Simulation summary

[WC] SnS₂(110) surface (I4̄2d, tetragonal), 9.7 Å slab: CBM depth below vacuum = 4.96 eV [experiment: SnS2 (P-3m1): electron affinity = 4.16 eV (single crystal, 300 K, slight surface contamination, possible band bending, XPS and IPES)]
[PBE] Ga2PSb (P3m1), (11-20) surface, 6.1 Å film: CBM depth below vacuum = 4.50 eV
[PBEsol] Nb₂O₅(010) surface (Pmmn, orthorhombic), 6.4 Å slab: CBM depth below vacuum = 3.87 eV [experiment: Nb2O5 (phase not stated): electron affinity = 4.25 eV]
[LDA] Sc2AlN3 (Immm), (010) surface, 8.9 Å film: CBM depth below vacuum = 3.67 eV
[r²SCAN] Zr₂HfS₆, two-dimensional crystal: CBM depth below vacuum = 5.18 eV
[r²SCAN] KLaTi2O6 (I-42m), (100) surface, 5.5 Å film: CBM depth below vacuum = 1.75 eV
[optB88-vdW] NbGaO₄(001) surface (C2/m, monoclinic), 6.3 Å slab: CBM depth below vacuum = 3.48 eV
[LDA] VScAs₂Br₂ (Pm, monoclinic), two-dimensional crystal, 1 monolayer (remark: doubtful): CBM depth below vacuum = 4.64 eV
[MS2] BaCuTeF (P4/nmm), (100) surface, 6.5 Å film: CBM depth below vacuum = 2.11 eV
[PBEsol] HgCd₂SeTe₂(112̄0) surface (P3m1, trigonal), 4.5 Å slab: CBM depth below vacuum = 3.75 eV
[HSE06] C(111) surface (Fd3̄m, cubic), slab thickness 8.2 Å, H-passivated: CBM depth below vacuum = 0.79 eV
[PBE] wurtzite InN(101̄0) surface, 9.3 Å slab: CBM depth below vacuum = 4.77 eV [experiment: InN (P63mc): electron affinity = 5.8 eV (approximate value)]
[PBE] fluorite CdF2 (Fm-3m), (110) surface, 11.2 Å film: CBM depth below vacuum = 4.40 eV [experiment: CdF2 (fluorite, Fm-3m): electron affinity = 4 eV (single crystal, photoemission yield)]
[HSE06] Al₂S₃(101̄0) surface (R3̄c, rhombohedral), 3.5 Å slab: CBM depth below vacuum = 2.95 eV
[LDA] orthorhombic ZnSiN2 (Pna21), (100) surface, 13.1 Å film: CBM depth below vacuum = 3.41 eV
[HSE03] baddeleyite-type HfO₂(001) surface, 5.2 Å slab (remark: doubtful: the cells may differ in a second way, such as a distortion that only some of them made, so their differences needn't come from the stated change): CBM depth below vacuum = 2.52 eV [experiment: HfO2 (phase not stated): electron affinity = 2.5 eV]
[PBE] Hg2Zn3S4Se (R3m), (11-20) surface, 7.9 Å film: CBM depth below vacuum = 4.03 eV
[PBEsol] Cs₂S₃(100) surface (Cmc2₁, orthorhombic), 11.4 Å slab: CBM depth below vacuum = 2.83 eV
[HSE06@PBE] Bi₂OS₂ (P4/nmm, tetragonal), two-dimensional crystal, 2-layer-thick film: CBM depth below vacuum = 4.17 eV
[PBEsol] HfSiO4 (I41/amd), (110) surface, 9.3 Å film: CBM depth below vacuum = 3.49 eV
[LDA] SnSi₂Ge₃(112̄0) surface (P3m1, trigonal), slab thickness 8.2 Å, H-passivated: CBM depth below vacuum = 3.38 eV
[WC] SnPbO₂, two-dimensional crystal (remark: doubtful): CBM depth below vacuum = 1.85 eV
[rVV10] Sc₂Ge₂Se₅ (P3̄m1, trigonal), two-dimensional crystal, 1 monolayer: CBM depth below vacuum = 5.05 eV
[optB88-vdW] Ca₃BN₃(110) surface (P4/mmm, tetragonal), 10.1 Å slab: CBM depth below vacuum = 1.76 eV
[PBEsol] Ga₂AlIn₃Se₆, two-dimensional crystal (remark: doubtful): CBM depth below vacuum = 4.15 eV
[r²SCAN+rVV10] alpha-GeSe (Pnma, orthorhombic), two-dimensional crystal, 2-layer-thick film: CBM depth below vacuum = 3.62 eV [experiment: GeSe (Pnma): electron affinity = 4.27 eV (ionisation energy less the band gap)]
[HSE06@PBE] NaI, (110) film, about 11 Å thick: CBM depth below vacuum = 2.10 eV
[RPBE+D3] WZ InP(101̄0) surface, 14.2 Å slab: CBM depth below vacuum = 3.86 eV [experiment: InP (zincblende, F-43m): electron affinity = 4.5 eV (298 K)]
[HSE06@PBE] GaInS₃(112̄0) surface (R3c, rhombohedral), 12.7 Å slab: CBM depth below vacuum = 4.89 eV
[LAK] MgFeClI2Br, sheet (remark: doubtful): CBM depth below vacuum = 4.77 eV
[LDA] SnSSe (P3m1), sheet, 4 layers (remark: doubtful): CBM depth below vacuum = 5.72 eV
[r²SCAN] InGaN2, (11-20) film, about 8 Å thick (on the ordered crystal's own axes): CBM depth below vacuum = 4.37 eV